DFT results

| Formula | Space group | Case | Method | Remark | Result | experimental value |
|---|---|---|---|---|---|---|
| +2.5%-strained Si(111) with a 1:1:1 mixed CH3/Cl/H termination | - | - | Our DFT code (LDA) | - | grafting energy E_graft -0.181 eV per site; ionization energy I 4.80 eV; electron affinity χ_s 4.50 eV | - |
| ZnTe:Li,S ([Li] = 10^17.35 cm⁻³, [S] = 10^19.5 cm⁻³) grown at 1000 °C with anion share 1 | - | - | VASP (PBEsol) | in holes, at the solubility limit | log₁₀(doping limit/cm⁻³) 20.47 | - |
| Al3GaAs3P (1.4 µm, 1e15 cm⁻³ doping) | - | - | VASP (PBE) | an upper limit | log10 of the tunneling current density at breakdown -20 A/cm² | - |
| NpGeAs | P21/m | - | r2SCAN | - | maximum local magnetic moment 3.69 Bohr magnetons; μ_0M_s 0.66 T; magnitude of the spin polarisation of the Fermi-level density of states 62 % | - |
| Al3 Ir1 La3 Ni2 | P-62m | - | r2SCAN | - | ρ_calc 7.28 g/cm^3; cohesion energy 4.95 eV atom⁻¹; D(E_F) 0.567 per eV per atom | - |
| Al1 Ba3 F5 Pb1 | R-3m | - | r2SCAN | - | calculated E_gap 0.31 eV | - |
| F4 In1 Li1 | Pbcn | (010)-oriented surface, against: InP | band alignment (HSE06, as a correction to r2SCAN) | - | ΔE_c relative to InP (HSE06) 0.23 eV; HSE06 VBO for holes coming from InP 5.05 eV; lower of the HSE06 electron and hole injection barriers from InP 0.23 eV | - |
| Br6 Hg1 Sr2 | R-3 | - | rev-vdW-DF2 | - | total magnetic moment per atom 0.00 μ_B/atom | - |
| ordered Na2Mg0.5Hg0.5F4 | Immm | - | HSE06 | - | calculated direct band gap 5.07 eV | - |
| Ca1 Ga1 | Cmcm | - | r2SCAN+rVV10 | - | total magnetic moment per atom 0.00 μ_B/atom | - |
| Ca2IrB | P-3m1 | - | r2SCAN | - | total magnetic moment per atom 0.00 μ_B/atom | - |
| Eu1 Sb2 Sn2 | P-3m1 | face: (0 0 1) | r2SCAN+rVV10, with faces that a learned potential relaxed and DFT didn't | - | 5 nm particle formation energy from slabs optimized with a machine learning potential rather than DFT -0.324 eV atom⁻¹ | - |
| WS2 containing 10^17 P atoms/cm³, grown at 900 °C and anion richness 0 (0 = anion-poor, 1 = anion-rich) | - | - | Our DFT code (r2SCAN) | - | base-10 logarithm of the hole concentration per cm³ 16.78; supersaturation expressed as a chemical potential difference -0.417 eV | - |
| Ba2 N1 | R-3m | - | vdW-DF3-opt2 | - | average volume per atom 33.7 A^3/atom | volume = 35.03 Å³/atom (293 K, diffraction) |
| Se7 Sn4 Sr3 | Imm2 | - | r2SCAN+rVV10 | - | ρ_calc 5.32 g/cm^3; decomposition energy (negative if stable) 38 meV/atom; cohesion energy 4.02 eV atom⁻¹ | - |
| Li2CdSiS4 | I-42m | - | G0W0 from r2SCAN | - | minimum direct G0W0 band gap (r2SCAN starting point) 4.75 eV; offset of the smallest direct gap above the band gap in G0W0 starting from r2SCAN 0.20 eV | Li2CdSiS4 (orthorhombic, Pmn21): band gap = 3.76 eV |
| Mo2AlB2 | P4/mbm | (110) surface | RPBE | - | N adsorption energy (RPBE) -1.76 eV | - |
| Au1 Ga1 Zr1 | P-6m2 | (0001)-oriented surface | PET-MAD, on a structure that it relaxed and DFT didn't | - | MLIP adsorption energy E_ads of H at the MLIP-relaxed geometry -0.39 eV | - |
| Cs1 F3 Zn1 | P63/mmc | - | r2SCAN | - | ρ_calc 4.72 g/cm^3; decomposition energy (negative if stable) 10 meV/atom; cohesion energy 3.73 eV atom⁻¹ | - |
| Ba3(BO3)P | P63/mmc | - | r2SCAN+rVV10 | - | heat of formation -2.54 eV atom⁻¹ | - |
| Al2 Ga1 O6 Rh1 | R-3 | - | r2SCAN | - | r2SCAN electronic dielectric constant 4.59 | - |
| Al3InP4 (1.25 µm, 1e15 cm⁻³ doping) | - | - | golden-rule ionisation rates on PBE orbitals with energies matched to HSE06 | - | ionization threshold energy for electrons 3.80 eV | - |
| Br6 Na3 Sc1 | R-3 | - | HSE06 | - | calculated direct band gap 4.68 eV | - |
| ZnBeTe2 | Pmc21 | - | HSE06 | - | total magnetic moment per atom 0.00 μ_B/atom | - |
| NbBrCl | R-3 | - | HSE06+D3 | - | calculated direct band gap 0.85 eV; ρ_calc 5.13 g/cm^3; decomposition energy (negative if stable) 95 meV/atom | - |
| cotunnite TaON | - | (101)-oriented surface | r2SCAN | - | E_surf 1.01 J/m^2 | - |
| Ca1 Mg1 Si1 | P4/nmm | (001)-oriented surface | r2SCAN | - | E_surf 0.58 J/m^2 | - |
| Cl6 Cs2 Na1 Y1 | Fm-3m | - | r2SCAN+rVV10 | - | heat of formation -2.54 eV atom⁻¹ | formation enthalpy = -2400 kJ/mol (ideal cryolite (elpasolite), cubic, single crystal, 298 K, solution calorimetry with thermochemical cycle) |
| Ca3 H2 La8 N9 | R3m | - | r2SCAN+rVV10 | - | maximum local magnetic moment 0.09 Bohr magnetons; μ_0M_s 0.02 T; magnitude of the spin polarisation of the Fermi-level density of states 8 % | - |
| Si: silicon with 1 P and 2 Sb added, and 4 Si removed, in charge state +2, structure aae23e | - | - | Our DFT code (PBEsol) | - | E − E_start 0.36 eV | - |
| SiO2: α-quartz with 2 C and 1 N added, and 2 O removed, in charge state +1, structure 49158f | - | - | Our DFT code (PBEsol) | - | E − E_start -1.04 eV | - |
| Au2 Hf2 Na1 Ru1 | P4/mmm | (001)-oriented surface | r2SCAN | - | WF 1.74 eV | - |